crystal  symmetry  system  method  remark  result  experimental value
trigonal Zr₂CrCN₂  P-3m1, #164  -  PET-OMat-S (machine-learned potential)  -  elastic constant C44 159.3 GPa; Poisson's ratio (Hill average) 0.238; longitudinal speed of sound in a polycrystal 8.154 km/s; transverse speed of sound in a polycrystal 4.784 km/s; elastic Debye temperature 704.1 K  -
KAlTe2  I4/mcm  -2% biaxial strain in the (001) plane  PBEsol  -  lattice constant a 8.335 Å; lattice constant c 6.945 Å; density 4.424 g/cm³; mean distance to the nearest neighbour 2.856 Å; shortest distance from Al to its first shell of neighbours 2.651 Å; longest distance from Al to its first shell of neighbours 2.651 Å  -
cubic barium titanium oxide  -  started as Pm-3m  MACE-MPA-0+D3(BJ) (machine-learned potential)  -  volume 12.9 Å³ per atom  volume 13.61 Å³/atom (diffraction)
orthorhombic Ag₃Cu₃SnBi  Pmm2, #25  -  PBEsol  -  density of states within about 0.2 eV of the Fermi level 0.259 states/eV per atom  -
tetragonal BaSnO₂  P4/nmm, #129  -  HSE06@PBE  -  calculated band gap 2.51 eV  -
tetragonal TaSbV₂O₁₀  P4, #75  -  PET-OMat-S+D3(BJ) (machine-learned potential)  -  volume 13.0 Å³ per atom  -
NbWS3Te  Pm  -1% biaxial strain in the (001) plane  optB88-vdW  doubtful  density of states within about 0.4 eV of the Fermi level 0.528 states/eV per atom  -
rhombohedral Hf₂Si (dihafnium silicide)  R-3m, #166  -  LDA  -  density of states within about 0.2 eV of the Fermi level 0.369 states/eV per atom; mean Fermi velocity 3.100 10⁵ m/s  -